First-principles data

B1 hafnium mononitride, at 3 gigapascals | PET-OMAD-S (machine-learned potential) | shear modulus (Hill average) 160.7 GPa | Young's modulus (Hill average) 400.7 GPa | elastic constant C11 602.3 GPa | elastic constant C12 94.69 GPa | elastic constant C44 117.3 GPa | Poisson's ratio (Hill average) 0.247; vs measured: HfN (Fm-3m) at ambient pressure: shear modulus 141 GPa (isotropic average), Young's modulus 420 GPa (ceramic, 298 K, 5% porosity), C11 679 GPa (295 K, neutron scattering), C12 119 GPa (295 K, neutron scattering), C44 150 GPa (295 K, neutron scattering); HfN (cubic, Fm-3m) at ambient pressure: Poisson's ratio 0.25
face-centered cubic metallic lead, at 4 gigapascals | PET-OMAD-S (machine-learned potential) | shear modulus (Hill average) 11.47 GPa | Young's modulus (Hill average) 32.37 GPa | elastic constant C11 67.08 GPa | elastic constant C12 57.25 GPa | elastic constant C44 19.99 GPa | Poisson's ratio (Hill average) 0.411; vs measured: Pb (Fm-3m) at ambient pressure: C11 46.6 GPa (single crystal, 293 K, ultrasonic), C44 14.4 GPa (single crystal, 293 K, ultrasonic), Poisson's ratio 0.43 (isotropic); Pb (fcc, Fm-3m) at ambient pressure: shear modulus 5.39 GPa, Young's modulus 16 GPa (298 K), C12 39 GPa
AlSb (F-43m), -3% biaxial strain in the (110) plane | GGA-PBEsol | shear modulus (Hill average) 29.12 GPa | Young's modulus (Hill average) 75.68 GPa | energy relative to the unstrained cell 17.89 meV/atom | mean in-plane stress, positive in tension -3.338 GPa | Poisson's ratio (Hill average) 0.299; vs measured: unstrained AlSb (F-43m): shear modulus 31.9 GPa, Young's modulus 83 GPa (polycrystal, 298 K), Poisson's ratio 0.268 (isotropic average of measured elastic constants)
cubic Laves phase Rh2La, using the LaPt2 cell parameters | GGA-PBEsol | shear modulus (Hill average) 38.29 GPa | Young's modulus (Hill average) 103.1 GPa | elastic constant C11 145.5 GPa | elastic constant C12 95.57 GPa | elastic constant C44 51.03 GPa | Drude plasma energy (mean over directions) 3.465 eV
TaHfC2 (P4/mmm, no. 123), (1,1) superlattice | MACE-MPA-0 (machine-learned potential) | shear modulus (Hill average) 230.5 GPa | Young's modulus (Hill average) 560.5 GPa | Poisson's ratio (Hill average) 0.216 | longitudinal speed of sound in a polycrystal 6.863 km/s | transverse speed of sound in a polycrystal 4.132 km/s | elastic Debye temperature 597.7 K; vs measured: TaHfC2 (alloy, Fm-3m): Young's modulus 523.8 GPa
SnSiO4 (Cmmm) | GGA-PBEsol | shear modulus (Hill average) 128.5 GPa | Young's modulus (Hill average) 327.7 GPa | Poisson's ratio (Hill average) 0.275 | longitudinal speed of sound in a polycrystal 8.396 km/s | transverse speed of sound in a polycrystal 4.679 km/s
2H-silicon, +1% [11-20] uniaxial strain | GGA-PBEsol | shear modulus (Hill average) 60.45 GPa | Young's modulus (Hill average) 148.7 GPa | energy relative to the unstrained cell 1.018 meV/atom | uniaxial stress, positive in tension 1.630 GPa | Poisson's ratio (Hill average) 0.230 | longitudinal speed of sound in a polycrystal 8.623 km/s; vs measured: unstrained Si (Fd-3m): shear modulus 64.1 GPa, Young's modulus 161 GPa (polycrystal, polysilicon), Poisson's ratio 0.23 (polycrystal), longitudinal speed of sound 9.04 km/s
Na4ICl3 (Pm-3m, no. 221) | PET-OMAD-S (machine-learned potential) | shear modulus (Hill average) 12.65 GPa | Young's modulus (Hill average) 31.79 GPa | highest zone-centre vibration of the computed cell 230.1 cm⁻¹ | energy of mixing from NaCl and NaI in the Fm-3m structure 51.14 meV/atom | Poisson's ratio (Hill average) 0.256 | longitudinal speed of sound in a polycrystal 3.802 km/s
NbTaC2 (P4/mmm, no. 123) | PET-MAD-S 1.6 (machine-learned potential) | shear modulus (Hill average) 134.1 GPa | Young's modulus (Hill average) 337.9 GPa | elastic constant C11 401.9 GPa | elastic constant C12 231.9 GPa | elastic constant C13 67.75 GPa | elastic constant C33 574.8 GPa
AgFe3 (Pm-3m, no. 221) | MACE-MPA-0 (machine-learned potential) | shear modulus (Hill average) 50.07 GPa | Young's modulus (Hill average) 135.5 GPa | highest zone-centre vibration of the computed cell 229.0 cm⁻¹ | energy of mixing from Ag and Fe in the Fm-3m structure 256.2 meV/atom | Poisson's ratio (Hill average) 0.353 | longitudinal speed of sound in a polycrystal 5.097 km/s
Zr4CN3 (Pm-3m, no. 221) | PET-OMAD-S (machine-learned potential) | shear modulus (Hill average) 141.3 GPa | Young's modulus (Hill average) 352.3 GPa | highest zone-centre vibration of the computed cell 550.6 cm⁻¹ | energy of mixing from ZrC and ZrN in the Fm-3m structure -35.24 meV/atom | Poisson's ratio (Hill average) 0.246 | longitudinal speed of sound in a polycrystal 7.616 km/s
B2 cesium iodide | DFT-LDA | shear modulus (Hill average) 10.04 GPa | Young's modulus (Hill average) 25.14 GPa | elastic constant C11 29.47 GPa | elastic constant C12 10.64 GPa | elastic constant C44 10.47 GPa; vs measured: shear modulus 7.3 GPa (CsCl type), Young's modulus 18 GPa (cubic, 293 K, polycrystal average from single-crystal data), C11 24.46 GPa (CsCl type, single crystal, 298 K, adiabatic), C12 6.61 GPa (CsCl type, single crystal, 298 K), C44 6.2 GPa (single crystal, 298 K, adiabatic)
CdHgTe2 (P-4m2, no. 115) | PET-OMAD-S (machine-learned potential) | shear modulus (Hill average) 11.12 GPa | Young's modulus (Hill average) 30.48 GPa | elastic constant C11 58.19 GPa | elastic constant C12 24.04 GPa | elastic constant C13 35.16 GPa | elastic constant C33 46.71 GPa
O3-LCO | PET-OMAD-S (machine-learned potential) | shear modulus (Hill average) 89.36 GPa | Young's modulus (Hill average) 225.0 GPa | elastic constant C11 379.8 GPa | elastic constant C12 105.5 GPa | elastic constant C13 59.87 GPa | elastic constant C33 238.1 GPa; vs measured: shear modulus 80 GPa (pulse-echo ultrasound), Young's modulus 191 GPa (nanoindentation)
NbVC (P3m1) | PET-OMAD-S (machine-learned potential) | shear modulus (Hill average) 70.58 GPa | Young's modulus (Hill average) 189.8 GPa | elastic constant C11 382.1 GPa | elastic constant C12 113.3 GPa | elastic constant C13 122.8 GPa | elastic constant C33 355.1 GPa
NaTl-type LiCd (Fd-3m) | PET-OMAD-S (machine-learned potential) | shear modulus (Hill average) 17.38 GPa | Young's modulus (Hill average) 45.77 GPa | elastic constant C11 49.00 GPa | elastic constant C12 38.01 GPa | elastic constant C44 35.67 GPa | Poisson's ratio (Hill average) 0.317
SnAgCu2 (P-6m2, no. 187) | PET-OMat-S (machine-learned potential) | shear modulus (Hill average) 13.59 GPa | Young's modulus (Hill average) 38.60 GPa | elastic constant C11 90.64 GPa | elastic constant C12 80.76 GPa | elastic constant C13 66.13 GPa | elastic constant C33 121.6 GPa
AlCuTi2 (P4/mmm, no. 123) | EAM (force field) | shear modulus (Hill average) 27.80 GPa | Young's modulus (Hill average) 75.35 GPa | elastic constant C11 126.3 GPa | elastic constant C12 52.58 GPa | elastic constant C13 81.98 GPa | elastic constant C33 96.19 GPa
Ga3InSb4 (P-4m2, no. 115) | GGA-PBEsol | shear modulus (Hill average) 25.86 GPa | Young's modulus (Hill average) 65.95 GPa | elastic constant C11 86.27 GPa | elastic constant C12 23.50 GPa | elastic constant C13 36.55 GPa | elastic constant C33 74.15 GPa
Mg3STe2 (I-4m2) | PET-MAD-S 1.6+D3(BJ) (machine-learned potential) | shear modulus (Hill average) 16.15 GPa | Young's modulus (Hill average) 43.02 GPa | elastic constant C11 69.95 GPa | elastic constant C12 22.99 GPa | elastic constant C13 36.02 GPa | elastic constant C33 53.69 GPa
chalcopyrite copper indium telluride | GGA-PBEsol | shear modulus (Hill average) 20.82 GPa | Young's modulus (Hill average) 54.96 GPa | elastic constant C11 68.38 GPa | elastic constant C12 42.68 GPa | elastic constant C13 41.99 GPa | elastic constant C33 67.55 GPa; vs measured: Young's modulus 64 GPa (chalcopyrite, ultrasound)
B1 rubidium chloride | GGA-PBEsol | shear modulus (Hill average) 8.39 GPa | Young's modulus (Hill average) 21.53 GPa | elastic constant C11 38.89 GPa | elastic constant C12 5.41 GPa | elastic constant C44 5.08 GPa; vs measured: shear modulus 7.8 GPa, Young's modulus 19.73 GPa (NaCl structure, polycrystal, 298 K, Voigt-Reuss-Hill average of single-crystal constants, from single-crystal elastic constants), C11 36.4 GPa (295 K), C12 6.3 GPa (rocksalt), C44 4.68 GPa
VTaNbC3 (I4mm) | MACE-MPA-0 (machine-learned potential) | shear modulus (Hill average) 190.9 GPa | Young's modulus (Hill average) 477.1 GPa | elastic constant C11 585.8 GPa | elastic constant C12 254.1 GPa | elastic constant C13 141.8 GPa | elastic constant C33 612.7 GPa
alpha-lithium aluminum oxide | GGA-PBEsol | shear modulus (Hill average) 109.4 GPa | Young's modulus (Hill average) 263.8 GPa | elastic constant C11 414.7 GPa | elastic constant C12 88.49 GPa | elastic constant C13 31.98 GPa